Simulation summary

monoclinic magnesium tungsten oxide, S-for-O substitution (next to 1 W), 1 in 16 by DFT-LDA → ΔE_sub 4.7 eV
wurtzite magnesium sulphide (11-20) surface (P63mc), 14.1 Å film by DFT (r2SCAN) → calculated energy band gap 4.1 eV
Sn2Pd4ScY (R-3m) by r²SCAN+SOC (remark: doubtful: it includes the strain energy of another functional's geometry) → E_form -0.9 eV per atom
Al2CuZr (C2/m), neutral Cu-on-Al antisite defect, 36-atom cell, from the pure elements by PET-OMAD-S (machine-learned potential) → defect formation enthalpy ΔH_f 0.4 eV
AgAuMg2 (P4/mmm), Ca-for-Mg substitution, 1 in 16 by DFT (r2SCAN) → DOS within ~0.4 eV of E_F 0.281 states/eV per atom
zinc-blende aluminium antimonide, Mo-for-Al substitution, 1 in 16 by DFT (r2SCAN) → a-axis length 6.180 Å, average distance from the dopant site to its 4 nearest neighbors 2.658 Å, lattice volume change on a per-atom basis 0.172 %
Ba3Sr2Pt (Immm) by DFT (r2SCAN) → a-axis length 4.499 Å, b-axis lattice constant 6.291 Å, c 22.58 Å, density ρ 4.064 g/cm3, avg. NN distance r_NN 3.551 Å, minimum interatomic distance 3.123 Å
In3BiSe (P21/m) by DFT (PBEsol) → a-axis length 6.789 Å, b-axis lattice constant 4.427 Å, c 10.09 Å, density ρ 7.243 g/cm3, avg. NN distance r_NN 2.856 Å, cell angle beta (conventional cell) 107.0 degrees
chalcopyrite CuBS2, Au-for-B substitution, 1 in 8 by hybrid DFT (HSE06) → calculated largest E_g near the Fermi energy 2.550 eV, calculated HOMO-LUMO gap 0.000 eV, highest spin magnetic moment among all atomic sites 0.000 μB; vs expt.: undoped CuBS2 (I-42d): band gap = 3.61 eV (powder, UV-Vis diffuse reflectance)
WTi5Ge2Si2 (010) surface (Cmmm), 4.4 Å film by DFT (PBEsol) → surface energy γ 1.4 J/m2
LaCa2N2 (R-3m), neutral La-on-Ca antisite defect, 35-atom cell, from the pure elements by r²SCAN+D3(BJ) → defect formation enthalpy ΔH_f -0.7 eV
KHBr2 (I4/mcm) by hybrid DFT (HSE06) → electron band mass 0.35 m₀